| compound | space group | case | functional | remark | result | measured |
|---|---|---|---|---|---|---|
| AgCu2 | - | (11-20) film, about 8 Å thick ({211} on the underlying cubic axes), with Pt for the outermost Ag | HISS | - | theoretical band gap 0.00 eV | - |
| TiCu2Al3 | #6 | neutral vacancy on the Cu sublattice (11-fold site), 24-atom cell, from the pure elements | rVV10 | doubtful: it includes the strain energy of another functional's geometry | formation energy E_f 1.35 eV | - |
| Sc4SbTe3 | Cmmm | neutral Sc interstitial, 32-atom cell, from the pure elements | r2SCAN meta-GGA | - | formation energy E_f 3.10 eV | - |
| HfTaSn2S8 | #12 | - | r2SCAN+rVV10 | - | DOS within ~0.4 eV of EF 0.219 states/eV per atom | - |
| Co2C(110) slab | #58 | 6.1 Å film | DFT (PBEsol) | - | surface energy 2.54 J m⁻² | - |
| MgIr2Zn6 | R-3m | (11-20) surface, 14.6 Å film | HSE06 hybrid DFT | - | DOS within ~0.2 eV of EF 0.247 states/eV per atom | - |
| YScAu2Ga2(11-20) slab | #164 | 6.6 Å film | SevenNet-0 (machine-learned potential) | - | surface energy 1.00 J m⁻² | - |
| Mg2AlGaS5 | C2/m | - | rev-vdW-DF2 | - | electron band mass 0.29 m_e | - |
| NaAg4Cl5(100) slab | #139 | 3.9 Å film | r2SCAN meta-GGA | - | surface energy 0.34 J m⁻² | - |
| ordered Sn0.375Ge0.375Si0.25 | #6 | - | HSE06 hybrid DFT | - | DOS within ~0.4 eV of EF 0.024 states/eV per atom | - |
| TaSn2S2Se4 | #156 | S-site N (next to 3 Ta), 1 in 8 | mBEEF | - | DOS within ~0.4 eV of EF 0.236 states/eV per atom | - |
| CuIn | C2/m | Pb substituting for In (next to 6 Cu and 6 In), 1 in 15 | r2SCAN meta-GGA | - | lattice parameter a 12.73 Å; lattice parameter b 4.469 Å; unit cell dimension c 7.439 Å; avg. dopant–NN distance (12 neighbors) 3.004 Å; volume change per atom 1.602 % | - |
| TiPt8 | #139 | - | PET-OMAD-S (machine-learned potential) | - | E_f -0.46 eV per atom | - |
| TaNi3(0001) slab | #166 | 19.2 Å film | DFT (PBEsol) | - | WF 5.08 eV | - |
| RhCo2Al4 | R-3m | neutral Co vacancy, 28-atom cell | HISS | - | DOS within ~0.4 eV of EF 0.324 states/eV per atom | - |
| IrGa2(10-10) slab | #189 | 18.4 Å film | DFT-LDA | - | WF 4.86 eV | - |
| SrTl3 | - | (111) film, about 8 Å thick, with Ba for the outermost Sr | DFT (PBEsol) | - | theoretical band gap 0.00 eV | - |
| TaMo3Se8 | #6 | - | GFN1-xTB (tight binding) | - | polycrystalline shear modulus in the Voigt-Reuss-Hill approximation 26.68 GPa; Young's modulus (Voigt–Reuss–Hill average) 68.17 GPa; Poisson's ratio from the Hill-averaged bulk and shear moduli 0.278 | - |
| Cd3HgZn2Te6 | #6 | Te-site Sb (next to 1 Cd and 3 Zn), 1 in 12 | DFT (PBEsol) | - | theoretical largest energy gap near the Fermi level 0.293 eV; theoretical gap between the highest occupied and lowest unoccupied levels 0.000 eV | - |
| Pu2TaRh9 | #164 | - | DFT (PBEsol) | - | D_calc 14.83 g/cm^3; average distance from each atom to its closest neighbor 2.743 Å; lattice parameter a 5.513 Å; unit cell dimension c 6.784 Å; mean interatomic distance between plutonium and its 12 nearest neighbouring atoms 2.765 Å; mean interatomic distance between tantalum and its 12 nearest neighbouring atoms 2.754 Å | - |
| In3Al3P4Sb2 | #1 | neutral vacancy on the P sublattice (site 3 of 4), 48-atom cell | HSE06 hybrid DFT | - | theoretical largest energy gap near the Fermi level 0.414 eV; theoretical gap between the highest occupied and lowest unoccupied levels 0.000 eV | - |
| Si2CN4 | #41 | C-site Ni, 25% Ni | HSE06 hybrid DFT | - | lattice parameter a 5.516 Å; lattice parameter b 14.12 Å; unit cell dimension c 4.862 Å; avg. dopant–NN distance (2 neighbors) 1.579 Å; volume change per atom 1.763 % | - |
| KIrS2 | #166 | - | mBEEF | - | theoretical band gap 1.62 eV | - |
| Cs2V5O13 | #107 | neutral vacancy on the O sublattice (site 1 of 4), 40-atom cell | r2SCAN meta-GGA | - | cell spin magnetic moment 4 Bohr magnetons; largest local spin magnetic moment μ_spin 1.687 Bohr magnetons | - |
| La2YBiTe2 | C2 | - | PET-OMAD-S (machine-learned potential) | - | Debye temperature ΘD from the average sound velocity 151.5 K | - |
| cubic perovskite SrSnO3 | - | - | mBEEF | - | mean atomic volume 13.5 Å³ per atom | SrSnO3 (Pnma): volume 13.13 Å³/atom (diffraction) |
| NaBeP(100) slab | #129 | 11.2 Å film | PET-OMat-S (machine-learned potential) | - | surface energy 0.53 J m⁻² | - |
| SrZnO2 | Pnma | - | DFT (PBEsol) | - | mean atomic volume 13.6 Å³ per atom | volume 13.90 Å³/atom (diffraction) |
| Pu2Ni2Sn(100) slab | #127 | 10.6 Å film | DFT-LDA | not the ground state | DOS within ~0.2 eV of EF 3.523 states/eV per atom; spin polarisation of the electronic states near the Fermi level 86.37 %; largest local spin magnetic moment μ_spin 4.930 Bohr magnetons | - |
| MgCd3STe3(11-20) slab | #160 | 4.5 Å film | HSE06 hybrid DFT | - | electron affinity 3.16 eV | - |
| MnIr2Ni6(100) slab | #2 | 8.6 Å film | r2SCAN meta-GGA | not the ground state | WF 4.76 eV | - |
| B4 MgSe | - | Mg-site Na, 1 in 18 | rVV10 | - | cell spin magnetic moment 0.998 Bohr magnetons; largest local spin magnetic moment μ_spin 0.116 Bohr magnetons | - |